DFT results

MACE-MPA-0 (machine-learned potential) run on hexagonal C2PbTi4Zn (P-6m2) (remark: without LO-TO splitting) finished: highest zone-center phonon = 491 cm⁻¹
EAM (force field) run on CoFe (R-3m), started as CuPt type finished: energy relative to the R-3m structure = -7.18 meV/atom
EAM (force field) run on trigonal Al7Co2Cu4Ni2 (P3m1), under biaxial strain of -3.6% in the (0001) plane (remark: doubtful: it relaxed to a cell whose proportions differ from the given one's by over 8%) finished: volume = 15 Å³ per atom
SCAN run on hexagonal CSn (P63/mmc) finished: volume = 16 Å³ per atom
PBEsol run on monoclinic CuO8S2Sb (Pm), under biaxial strain of -0.8% in the (001) plane finished: longest distance from Cu to its first shell of neighbours = 2.002 Å, strain normal to the (001) plane = 0.323 %
PBEsol run on trigonal GaN3Sc2 (P-3m1), under biaxial strain of +1% in the (0001) plane finished: strain normal to the (0001) plane = -0.477 %
r2SCAN+rVV10 run on 1T-HfSe2 (P-3m1), -1.5% uniaxial strain along [11-20], other dimensions held finished: energy relative to the unstrained cell = 2.428 meV/atom, uniaxial stress, positive in tension = -2.009 GPa
PET-OMat-S (machine-learned potential) run on ZrTaNbN3 (Imm2) finished: formation energy = -1.2 eV per atom
Tersoff (force field) run on SiGe (P3m1), +3.6% uniaxial strain along [11-20] (remark: without LO-TO splitting) finished: highest zone-center phonon = 497 cm⁻¹; vs lab value: Si0.5Ge0.5 (diamond-type random alloy, Fd-3m): highest zone-centre phonon 490 cm⁻¹ (film, 300 K, Raman scattering)
HSE06@PBE run on orthorhombic AlGa3N4 (Amm2), -1% [010] uniaxial strain finished: calculated band gap = 3.6 eV; vs lab value: AlGa3N4 (alloy, P63mc): band gap 3.95 eV (film, 106 nm, 300 K, spectroscopic ellipsometry)
PET-OMat-S (machine-learned potential) run on MnCo4Ni3 (P-4m2) finished: formation energy = 0.0 eV per atom
HSE06@PBE run on rhombohedral Cd2GaIn3O8 (R-3m) finished: calculated band gap = 2.5 eV
rVV10 run on Ti3Cr2N5 (C2/m) finished: magnetic moment = 0.4 μB per atom
HSE06@PBE run on Se2W, two-dimensional crystal, in the WS2 lattice finished: calculated smallest direct gap = 2.722 eV
EAM (force field) run on tetragonal MoW7 (P-4m2), -1.6% [001] uniaxial strain finished: volume = 16 Å³ per atom
rSCAN run on LaCuPb (P63/mmc) (remark: doubtful) finished: density of states within about 0.2 eV of the Fermi level = 0.222 states/eV per atom
r2SCAN run on monoclinic Co3O7PbY (Cm) finished: magnetic moment = 0.0 μB per atom
PBEsol run on tetragonal Ni2O4Zn (I41/a), in the Cu2ZnO4 lattice finished: mean distance to the nearest neighbour = 1.921 Å, mean distance from the Ni site to its 4 nearest neighbours = 1.909 Å
PBE run on wurtzite CdS (P63mc) (remark: doubtful) finished: static dielectric constant = 10; vs lab value: static permittivity 8.9 (hexagonal, single crystal)
PET-OMAD-S (machine-learned potential) run on tetragonal SbTe4 (P4/mcc), in the NbTe4 lattice (remark: without LO-TO splitting) finished: highest zone-center phonon = 156 cm⁻¹
r2SCAN run on rhombohedral Bi2Se3 (R-3m) finished: density of states within about 0.2 eV of the Fermi level = 0.193 states/eV per atom
r2SCAN+rVV10 run on AsSbSe2Te (R3m) (remark: doubtful: it includes the strain energy of another functional's geometry) finished: formation energy = -0.1 eV per atom
AM05 run on beta-AlLi finished: density of states within about 0.2 eV of the Fermi level = 0.202 states/eV per atom, mean Fermi velocity = 5.517 10⁵ m/s, shear modulus (Hill average) = 39.03 GPa, Young's modulus (Hill average) = 94.41 GPa, elastic constant C11 = 80.58 GPa, elastic constant C12 = 40.94 GPa
PBE run on rhombohedral Hg4Se5Zn (R3m), -1% [0001] uniaxial strain finished: energy relative to the unstrained cell = 0.547 meV/atom, uniaxial stress, positive in tension = -0.590 GPa
EAM (force field) run on cubic Au3Ni (Pm-3m), in the Pt3Ni lattice finished: bulk modulus = 268 GPa
r2SCAN+rVV10 run on Hf5SiN8 (F-43m) finished: hole mass (harmonic mean over directions) = 0.725 m_e
LDA run on hexagonal close-packed Li finished: lowest optical phonon at the zone centre (negative if imaginary) = 138.1 cm⁻¹
MACE-MPA-0 (machine-learned potential) run on SrPbTiSnS6 (F-43m) finished: volume = 23 Å³ per atom
spline MEAM (force field) run on R8 Si (R-3) (remark: doubtful: this method may have relaxed the cell to another structure than the given one) finished: shear modulus (Hill average) = 108.1 GPa, Young's modulus (Hill average) = 277.3 GPa, energy relative to the diamond structure = 75.50 meV/atom, Poisson's ratio (Hill average) = 0.283, Vickers hardness (empirical estimate) = 16.32 GPa, longitudinal speed of sound in a polycrystal = 11.42 km/s; vs lab value: Si (Fd-3m): shear modulus 66.2 GPa, Young's modulus 161 GPa (polycrystal, polysilicon), microindentation hardness 11.27 GPa, longitudinal speed of sound 8.99 km/s (single crystal); Si (phase not stated): Poisson's ratio 0.22 (isotropic average)
GLLB-SC run on trigonal Mo4Se3Te5 (P3m1), +1.12% shear deformation between [1-100] and [0001] finished: calculated smallest direct gap = 0.828 eV
PBEsol run on tetragonal FeLi2NiO4 (I-4m2), under biaxial strain of -0.8% in the (110) plane finished: spin polarisation near the Fermi level = -49.97 %, largest spin moment on one atom = 2.705 μB, energy relative to the unstrained cell = 1.044 meV/atom, mean in-plane stress, positive in tension = -2.088 GPa
PBE run on CsCl-type RuSi (Pm-3m) finished: volume = 13 Å³ per atom